Calculated properties

r²SCAN+SOC predicts that TaTe (P-6m2) has a volume per atom of 21.4 Å³/atom.

When Na3As (P63/mmc) is measured, the volume is 25.17 Å³/atom (diffraction). r²SCAN+SOC gives cubic Na3As (Pm-3m) a volume per atom of 44.2 Å³/atom.

PBEsol gives rosiaite-type CaSb2O6 (biaxially strained by -3% in the (0001) plane) (remark: without LO-TO splitting) an ω_max(Γ) of 660 1/cm.

Measurements on CdO (Fm-3m) find a bulk modulus of 140 GPa. r2SCAN predicts that tetragonal CdO (P4_2/mnm) has a compression modulus of 91 GPa.

PET-OMat-S (machine-learned potential) predicts that γ'-MoC (remark: without LO-TO splitting) has an ω_max(Γ) of 708 1/cm.

HSE06 predicts that MgGa2SiP4 (I-42m) has a theoretical direct gap Eg,dir of 2.217 eV.

As measured, AlSb (F-43m) has a band gap of 1.6 eV (300 K). HSE06 gives tetragonal AlSb (P4_2/mnm) a theoretical band gap of 1.33 eV.

SevenNet-l3i5 (machine-learned potential) gives hexagonal IrRuGe (P-62m) a wavenumber of the lowest-lying optical phonon at the Brillouin zone centre (negative if imaginary) of 37.70 1/cm.

PET-OMAD-S (machine-learned potential) gives TiTa2Mo3 (P4/mmm) a volume per atom of 16.0 Å³/atom.

PBEsol gives MgSnBr6 (R-3) (+1.5% biaxial strain in the (0001) plane) (remark: doubtful) an ε(0) of 12.4.

SevenNet-l3i5 (machine-learned potential) predicts that trigonal Ga2AlPAs2 (P3m1) has a compression modulus of 67 GPa.

PET-OMAD-S (machine-learned potential) gives cubic PdSe2 (Pa-3) (biaxially strained by +2.25% in the (001) plane) an E(ε) − E(0) of 5.406 meV/atom and an average in-plane stress (tensile positive) of 2.154 GPa.

r²SCAN+D3(BJ) gives MoSbBi (I4/mmm) a wavenumber of the lowest-lying optical phonon at the Brillouin zone centre (negative if imaginary) of 13.11 1/cm.

PBEsol gives orthorhombic CdSnBiSb (I2_12_12_1) an arithmetic mean of the Voigt and Reuss shear moduli of 14.57 GPa, a Young's modulus E in the Hill approximation of 38.91 GPa, a Hill-averaged Poisson ratio of 0.335, a polycrystalline longitudinal sound velocity of 3.002 km s⁻¹, a transverse wave speed cT in a polycrystalline solid of 1.495 km s⁻¹ and a Debye characteristic temperature from elastic data of 151.6 K.

r²SCAN+SOC predicts that tetragonal TiTaNb2N4 (P4mm) has a density of states N(E) averaged over approximately EF ± 0.2 eV of 0.431 states/eV per atom.

PBEsol+DMFT gives rhombohedral LaAuNiZn (R3m) a highest long-lived on-site d-electron moment in the paramagnetic (PM) phase of 0.056 Bohr magnetons, a max. instantaneous d moment of 0.952 Bohr magnetons and a ratio of the quasiparticle effective mass to the band mass of 1.123.